Computed values

Q: What does PET-OMAD-S (machine-learned potential) give for PdPtGe (Pm)?
A: The lowest optical phonon frequency at Γ (imaginary shown as negative) is 58.80 cm⁻¹.

Q: What does PBE+D3(BJ) give for body-centered tetragonal In (+2.4% biaxial strain parallel to (001))?
A: The volume per atom is 26.9 Å3/atom.
In experiments on unstrained In (I4/mmm), the volume is 25.49 Å³/atom (diffraction).

Q: What does Stillinger-Weber (force field) give for a sheet of WS2 (+3% biaxial strain in its plane)?
A: The strain energy is 23.10 meV per atom and the mean in-plane 2D stress (positive = tensile) is 4.077 N/m.

Q: What does r²SCAN give for tetragonal Ca₄Sc₂Mn₂O₁₁ (P4/mmm, no. 123) (remark: not the ground state)?
A: The magnetic moment per atom is 0.32 μ_B/atom.

Q: What does LAK give for collapsed tetragonal CaFe₂As₂?
A: The N(E) within ~0.2 eV of E_F is 0.452 states/eV per atom.

Q: What does PBE+D3(BJ) give for Mg5Zn2O7 (C2/m) (remark: doubtful: the cell isn't fully relaxed)?
A: The formation energy per atom is -2.34 eV per atom.

Task: estimate the LDA result for monoclinic ordered Ga₀.₅Al₀.₅As (Cm, no. 8) (+1% biaxial strain parallel to (001)).
Answer: effective mass of electrons 0.06 m0

Task: estimate the Stillinger-Weber (force field) result for trigonal ordered Cd₀.₅Zn₀.₅S₀.₅Se₀.₅ (P3m1, no. 156) (+1.2% biaxial strain parallel to (0001)) (remark: without LO-TO splitting).
Answer: maximum zone-center phonon frequency (no LO-TO splitting) 420 cm⁻¹

Q: What does GFN1-xTB (tight binding) give for monoclinic ordered Zr₀.₂₅Ti₀.₇₅O₂ (P2/m, no. 10) (-3% biaxial strain parallel to (010))?
A: The strain energy is 17.85 meV per atom and the mean in-plane stress σ_∥ (positive = tensile) is -10.12 GPa.

Task: estimate the PET-OMat-S (machine-learned potential) result for rhombohedral V₂CoIrSi₈ (R3m, no. 160).
Answer: polycrystalline shear modulus in the Voigt-Reuss-Hill approximation 61.95 GPa, isotropic Young's modulus in the Voigt–Reuss–Hill (VRH) scheme 162.0 GPa, C11 190.2 GPa, C12 122.8 GPa, C13 88.36 GPa and C33 292.2 GPa

Task: estimate the GGA-PBE result for trigonal SnSi₅C₆ (P3m1, no. 156) ([0001] axis strained by +2%, remaining dimensions unchanged).
Answer: strain energy 6.547 meV per atom and axial stress under uniaxial loading (tensile positive) 9.133 GPa

Q: What does r²SCAN give for tetragonal BaTiO₃ (P4mm, no. 99)?
A: The lowest optical phonon frequency at Γ (imaginary shown as negative) is -127.6 cm⁻¹, the mean clamped-ion dielectric constant is 5.460, the direction-averaged n(0) is 2.337 and the birefringence n_∥ − n_⊥ relative to the optic axis is -0.152.
Experimentally, it has an electronic permittivity of 5.76 (approximate, square of visible refractive index 2.4), a refractive index of 2.4 (perovskite) and a size of the birefringence of 0.073 (tetragonal, single crystal, 293 K, average of four crystals, optically negative).

Task: estimate the GFN1-xTB (tight binding) result for tetragonal Si₂CGe (I-42d, no. 122) (remark: doubtful).
Answer: m_h* (harmonic average over directions) 1.468 m0

Task: estimate the MS2 result for rock-salt TlBr (Fm-3m) (+1.2% uniaxial strain along [001]).
Answer: theoretical E_gap 2.10 eV
Experiment gives unstrained TlBr (CsCl type, Pm-3m) a band gap of 2.68 eV.

Task: estimate the GFN1-xTB (tight binding) result for InGaPAs (P3m1) (-0.8% biaxial strain in the (0001) plane).
Answer: lowest optical phonon frequency at Γ (imaginary shown as negative) 37.37 cm⁻¹

Q: What does GGA-PBE give for monoclinic Au₉HgSn₂ (C2, no. 5) (+2% biaxial strain parallel to (001))?
A: The N(E) within ~0.4 eV of E_F is 0.308 states/eV per atom and the mean in-plane stress σ_∥ (positive = tensile) is 1.361 GPa.

Task: estimate the GGA-PBE result for trigonal Li₃In₂ (P-3m1, no. 164).
Answer: D_calc 4.039 g/cm3, average nearest-neighbour interatomic distance 2.786 Å, cell length a 4.588 Å, lattice parameter c 5.650 Å and mean first-shell distance ⟨R⟩ for the Li site 2.930 Å

Q: What does GGA-PBE give for D019 V₃Sn?
A: The D_calc is 7.208 g/cm3, the average nearest-neighbour interatomic distance is 2.608 Å, the cell length a is 5.650 Å, the lattice parameter c is 4.526 Å and the mean V-site bond distance (CN = 12) is 2.793 Å.
Measurements on it find a = 5.694, c = 4.555 Å (diffraction).

Q: What does r²SCAN give for tetragonal ordered Sr₀.₅Ca₀.₅TiO₃ (P4/mmm, no. 123) (in the BaCaTi₂O₆ lattice)?
A: The theoretical E_gap is 2.22 eV.

Task: estimate the vdW-DF-C09 result for rhombohedral PdCoNi₆ (R-3m, no. 166) (20 GPa).
Answer: magnetic moment per atom 0.63 μ_B/atom

Task: estimate the GGA-PBE result for trigonal AuSn₂Sb₂ (P-3m1, no. 164) (2 GPa).
Answer: N(E) within ~0.2 eV of E_F 0.494 states/eV per atom

Task: estimate the MACE-MPA-0 (machine-learned potential) result for Ir3NiSi8 (Pmmm).
Answer: polycrystalline shear modulus in the Voigt-Reuss-Hill approximation 34.90 GPa and isotropic Young's modulus in the Voigt–Reuss–Hill (VRH) scheme 98.29 GPa

Task: estimate the GGA-PBEsol result for alpha-CuInSe₂ (1 GPa).
Answer: volume per atom 23.8 Å3/atom
Experimentally, CuInSe2 (I-42d) at ambient pressure has a volume of 24.30 Å³/atom (293 K, diffraction).

Q: What does PET-MAD-S 1.6+D3(BJ) (machine-learned potential) give for cubic TiNF (F-43m, no. 216)?
A: The formation energy per atom is -2.09 eV per atom.

Task: estimate the GGA-PBE result for GaAlNP (P3m1) (+1.6% biaxial strain in the (0001) plane, other dimensions held).
Answer: strain energy 5.943 meV per atom and mean in-plane stress σ_∥ (positive = tensile) 3.669 GPa

Q: What does PBEsol+D3(BJ) give for tetragonal TlSbO₂ (P4mm, no. 99) (-2.25% biaxial strain parallel to (001), zero out-of-plane strain)?
A: The strain energy is 12.37 meV per atom and the mean in-plane stress σ_∥ (positive = tensile) is -5.381 GPa.

Q: What does r²SCAN give for trigonal ordered Ge₀.₁₂₅Si₀.₈₇₅C (P3m1, no. 156) (+1% uniaxial strain parallel to [0001])?
A: The mean transverse strain ε_trans is -0.079 %.

Q: What does GGA-PBEsol give for rhombohedral ordered Mg₀.₈Zn₀.₂O (R-3m, no. 166)?
A: The cell length a is 2.988 Å, the lattice parameter c is 36.52 Å, the D_calc is 4.279 g/cm3 and the average nearest-neighbour interatomic distance is 2.106 Å.

Q: What does r²SCAN give for YSc2InN4 (I-4m2)?
A: The m_h* (harmonic average over directions) is 0.426 m0.

Q: What does GGA-PBEsol give for RbOs2C6 (Fd-3m) (on the lattice of RbOs2O6)?
A: The N(E) within ~0.4 eV of E_F is 0.669 states/eV per atom, the largest on-site spin moment is 0.000 Bohr magnetons and the spin polarization near the Fermi level is 0.45 %.

Task: estimate the GFN1-xTB (tight binding) result for tetragonal ordered InP₀.₂₅As₀.₇₅ (I-42m, no. 121).
Answer: polycrystalline shear modulus in the Voigt-Reuss-Hill approximation 16.26 GPa, isotropic Young's modulus in the Voigt–Reuss–Hill (VRH) scheme 44.47 GPa, C11 70.64 GPa, C12 48.84 GPa, C13 48.90 GPa and C33 70.29 GPa

Q: What does HSE06@PBE give for tetragonal ZrSiO₄ (I4₁/amd, no. 141) (+3% biaxial strain parallel to (100), zero out-of-plane strain)?
A: The theoretical direct band gap is 6.708 eV.